According to PW91, the (001) surface of Ta3N5 [Cmcm] (15.5 Å film) has an IP of 4.7 eV. In experiments on Ta3N5 (orthorhombic, Cmcm), the ionisation energy is 6.2 eV (nanostructure, UPS).
According to r2SCAN meta-GGA, a film with its surfaces parallel to the (100) planes of Pt2GeSi (~8 Å thick ({110} of the parent tetragonal lattice), outermost Ge replaced by Ti) has a WF of 4.6 eV.
At the DFT (PBE) level, a 2D slab of HfTiS4 [C2/c, #15] (layer number N = 1) shows an IP of 6.3 eV.
According to GFN1-xTB (tight binding), a neutral C vacancy (next to 2 Si) in PbSi3C4 [Pmm2] (32-atom cell) has a calculated width of the largest electronic gap close to E_F of 0.892 eV and a calculated energy gap between occupied and unoccupied states of 0.000 eV.